Computed values

Crystal  Symmetry  Case  Theory  Remark  Result  measured
TiO2-B  -  -1.5% uniaxial strain parallel to [010]  GGA-PBEsol  -  largest Ti–ligand distance in the first coordination shell 2.146 Å; ⟨ε_⊥⟩ 0.481 %  -
tungsten molybdenum silicide W2MoSi6  C222, No. 21  biaxial ε_∥ = +0.75%, (001) plane  GGA-PBEsol  -  mean atomic volume 13 Å³/atom  -
cadmium tin oxide CdSnO2  I4mm, No. 107  with the lattice vectors of MgSnO2  LAK  -  computed minimum direct band gap 1.372 eV  -
WMoSe4  -  sheet, +2% biaxial strain in its plane  PW91  -  hole conductivity effective mass (directional harmonic mean) 0.511 m₀  -
ReMoS4  -  sheet, +1.6% uniaxial strain in its plane, at right angles to a shortest lattice vector, other dimensions held  GGA-PBE  -  E_vac − E_F 4.4 eV  -
SbP5As6  Cm  -  DFT-LDA  doubtful: it includes the strain energy of another functional's geometry  formation energy per atom 0.1 eV/atom  -
HfZr2NbS8  Pmm2  -  SevenNet-l3i5 (machine-learned potential)  without LO-TO splitting  highest optical phonon frequency at Γ 381 cm^-1  -
Cu2O  Pn-3m  +2% uniaxial strain along [110]  MACE-MPA-0 (machine-learned potential)  -  mean atomic volume 13 Å³/atom  unstrained Cu2O (Pn-3m): volume 12.96 Å³/atom (diffraction)